First-principles data

Q: What does PET-OMat-S+D3(BJ) (machine-learned potential) give for monoclinic ordered W0.5Mo0.5O2 (Cm) (under 4.5 GPa)?
A: The average volume per atom is 11 Å³/atom.

Q: What does SevenNet-l3i5 (machine-learned potential) give for orthorhombic WHfO4 (Cmmm) (remark: doubtful: it relaxed to a cell whose proportions differ from the given one's by over 8%)?
A: The average volume per atom is 13 Å³/atom.

Q: What does MACE-MPA-0 (machine-learned potential) give for trigonal ordered Cd0.5Zn0.5O (P3m1)?
A: The average volume per atom is 15 Å³/atom.

Task: estimate the PET-OMat-S (machine-learned potential) result for trigonal Ga3N2P (P3m1).
Answer: average volume per atom 14 Å³/atom

Task: estimate the optB88-vdW result for cubic Zn (I-43d).
Answer: average volume per atom 16 Å³/atom
As measured, Zn (P63/mmc) has a volume of 15.21 Å³/atom (diffraction).

Q: What does DFT-PBE give for cubic TaTl3Se4 (I-43m)?
A: The average volume per atom is 33 Å³/atom.

Q: What does PET-OMAD-S (machine-learned potential) give for rhombohedral ordered InP0.75As0.25 (R3m)?
A: The average volume per atom is 26 Å³/atom.

Q: What does DFT (LDA) give for hexagonal NiMnP (P-62m) ((0001) in-plane biaxial strain of -3.6%)?
A: The average volume per atom is 10 Å³/atom.

Task: estimate the PET-OMat-S (machine-learned potential) result for tetragonal Ta2EuO6 (P4/mmm) ((001) in-plane biaxial strain of -0.8%).
Answer: average volume per atom 14 Å³/atom
Measurements on unstrained Ta2EuO6 (Pmmm) find a volume of 13.02 Å³/atom (diffraction).

Task: estimate the DFT-PBE result for orthorhombic Zr2O3S (Pmm2).
Answer: average volume per atom 17 Å³/atom

Task: estimate the rigid-ion Morse (force field) result for ilmenite-type SnMgO3.
Answer: average volume per atom 11 Å³/atom

Task: estimate the CHGNet 0.3.0+D3(BJ) (machine-learned potential) result for Sc2AlN3 (Immm) (-1.5% biaxial strain in the (001) plane).
Answer: average volume per atom 10 Å³/atom

Q: What does DFT (r2SCAN) give for cubic Zn3As2 (Pn-3m)?
A: The average volume per atom is 20 Å³/atom.
When Zn3As2 (Pn-3m) is measured, the volume is 19.61 Å³/atom (diffraction).

Q: What does DFT-PBEsol give for tetragonal ordered Cd0.5Hg0.5O (P4/mmm)?
A: The average volume per atom is 14 Å³/atom.
In experiments on Cd0.5Hg0.5O (C2/m), the volume is 15.04 Å³/atom (diffraction).

Task: estimate the DFT (r2SCAN) result for tetragonal MoB (I41/amd).
Answer: average volume per atom 10 Å³/atom
Experiment gives it a volume of 10.23 Å³/atom (diffraction).

Q: What does DFT (r2SCAN) give for monoclinic NbTi2Zr2N5 (C2/m) ((001) in-plane biaxial strain of -3%)?
A: The average volume per atom is 10 Å³/atom.

Task: estimate the MACE-MPA-0 (machine-learned potential) result for monoclinic Cu2Co3 (C2/m) ((100) in-plane biaxial strain of +1.6%).
Answer: average volume per atom 12 Å³/atom

Task: estimate the PET-OMat-S (machine-learned potential) result for cubic K3TeF (Pm-3m) ((001) in-plane biaxial strain of +2.4%).
Answer: average volume per atom 31 Å³/atom

Task: estimate the DFT-PBE result for M-type LuTaO4 (C2/c) (-1% biaxial strain in the (010) plane).
Answer: average volume per atom 12 Å³/atom
Experiment gives unstrained LuTaO4 (P2/c) a volume of 11.92 Å³/atom (diffraction).

Task: estimate the PET-OMat-S (machine-learned potential) result for D022 GaMn3 (I4/mmm) (+1% axial strain in the [100] direction).
Answer: average volume per atom 12 Å³/atom

Q: What does DFT-PBEsol give for WMoN2 (P-3m1) (-1% biaxial strain in the (0001) plane)?
A: The average volume per atom is 10 Å³/atom.

Q: What does DFT (LDA) give for trigonal ordered Cd0.5Hg0.5S (P3m1) (-2% axial strain in the [11-20] direction)?
A: The average volume per atom is 24 Å³/atom.

Task: estimate the CHGNet 0.3.0 (machine-learned potential) result for trigonal Al3CuCo (P3m1).
Answer: average volume per atom 14 Å³/atom

Task: estimate the PBE+SOC result for cubic SnCsBr3.
Answer: average volume per atom 41 Å³/atom